Calculated properties

According to HSE06, the (110) surface of AuRhMg2 (P4/mmm) (d_slab = 11.4 Å) has a DOS within ~0.2 eV of EF of 0.273 states/eV per atom. At the HSE06 level, the (001) surface of Sc2SiSe (Cmcm) (d_slab = 5.6 Å) shows a DOS within ~0.2 eV of EF of 0.537 states/eV per atom. In experiments on bulk UB2C (β, rhombohedral, R-3m), the band gap is 0 eV (a metal, no gap). According to rVV10+SOC, the (001) surface of UB2C (Pmma) (12.2 Å film) has a theoretical Eg of 0.00 eV. According to rVV10, MoZnF6 (C2/m) has a formation enthalpy of -2.45 eV per atom. According to HSE06, Cu_{Mg} in Pt9YMg2 (P4/mmm) (1 out of 4) has a DOS within ~0.4 eV of EF of 0.636 states/eV per atom. At the LDA level, Cr_{Mn} in G-phase Al12Mn (1 out of 4) (remark: doubtful: it includes the strain energy of another functional's geometry) shows a substitution energy of 0.40 eV. According to HSE06, As_{Si} in CoZrSi (P4/nmm) (1 out of 8) has a DOS within ~0.4 eV of EF of 0.436 states/eV per atom. According to PBEsol, the (100) surface of ordered GaP0.6As0.4 (C2) (d_slab = 8.7 Å) has a conduction band minimum below the vacuum level of 4.02 eV. At the r²SCAN+D3(BJ) level, Ba_{Sr} (20-fold site) in Cu3Sr (C2/m) (1 out of 9) shows a DOS within ~0.4 eV of EF of 0.443 states/eV per atom. According to HSE06, the (001) surface of Pt2GaSi (P21/m) (12.5 Å film) has a theoretical Eg of 0.00 eV. According to HSE06, V_{Te}[0] in Ag3RbTe2 (P-3m1) (36-site supercell) has a theoretical largest gap near EF of 2.201 eV and a theoretical HOMO-LUMO gap of 2.201 eV. According to SevenNet-0 (machine-learned potential), Ti3MoCo2SiGe2 (Pm) has a bulk modulus B of 162 GPa. According to r²SCAN+SOC, Ti4SiC2Sb (P-6m2) (remark: doubtful: it includes the strain energy of another functional's geometry) has a formation enthalpy of -0.83 eV per atom. At the TM level, CaNi3Si2 (P6/mmm) shows a DOS within ~0.4 eV of EF of 0.555 states/eV per atom. According to MACE-MPA-0 (machine-learned potential), the (11-20) surface of Cu2ScCaGe2 (P-3m1) (d_slab = 6.3 Å) has a surface energy per unit area of 1.13 J m⁻². At the r²SCAN+rVV10 level, the (100) surface of Co3CsO6 (C2/m) (d_slab = 9.4 Å) (remark: doubtful: the gap is so narrow that the bands may be crossed or inverted) shows a theoretical Eg of 0.02 eV. According to SevenNet-0 (machine-learned potential), the (11-20) surface of Ni2PdPt (R-3m) (d_slab = 6.7 Å) has a surface energy per unit area of 1.88 J m⁻². At the vdW-DF3-opt1 level, the (11-20) surface of In2TaTi3C2 (P3m1) (d_slab = 7.8 Å) shows a work function φ of 3.78 eV. At the r²SCAN+rVV10 level, V_{Ca}[0] (next to 4 Se and 2 Te) in ordered CaSe0.8Te0.2 (I4/m) (30-atom supercell, referenced to the pure elements) shows a ΔEf of 6.74 eV. At the MACE-MPA-0 (machine-learned potential) level, Ti6C2O (P42/mnm) (remark: without LO-TO splitting) shows a highest-frequency Γ mode without LO–TO splitting of 606 cm-1. At the HISS level, the (101) surface of Bi2AuCa (P4/nmm) (d_slab = 12.6 Å) shows a theoretical Eg of 0.00 eV. According to r2SCAN, HfTiGe2O8 (Cm) has a theoretical largest gap near EF of 3.247 eV and a theoretical HOMO-LUMO gap of 3.247 eV. At the PBEsol level, Al5CuNi3Co (P4mm) shows a cell length a of 2.861 Å and a cell parameter along the c axis of 14.48 Å. At the mBEEF level, Sb substituting for Hg (site 2 of 4) in Cd3Hg4Te7 (Cm) (1 in 8) (remark: doubtful: it includes the strain energy of another functional's geometry) shows a substitution energy of 1.72 eV. According to r²SCAN+SOC, the (11-20) surface of MoTa2Ti6 (P-3) (d_slab = 11.8 Å) has a theoretical Eg of 0.00 eV. At the HSE06 level, the (010) surface of NbV2W3Mo6 (Cmmm) (14.0 Å film) shows a work function φ of 4.23 eV. In experiments on ZrS3 (P21/m), the band gap is 2.0 eV (roughly, at an unstated temperature). At the HSE06@PBE level, ZrS3 (P21/m) shows a theoretical Eg of 2.14 eV. At the HSE06 level, the (11-20) surface of RbKAg2Te2 (P-3m1) (9.5 Å film) shows a theoretical Eg of 2.31 eV. At the r2SCAN level, the (110) surface of Ni5Pt4Mn (P4/m) (d_slab = 8.4 Å) (remark: doubtful) shows a spin polarization P close to the Fermi level of -44.43 %. According to SevenNet-l3i5+D3(BJ) (machine-learned potential), TiSrBa5O8 (Immm) has a formation enthalpy of -2.71 eV per atom. According to LDA, InMgSr4Ba2 (P4mm) has a theoretical Eg of 0.00 eV. At the r2SCAN level, Ag5Pt2Ni2 (Immm) shows a formation enthalpy of 0.08 eV per atom.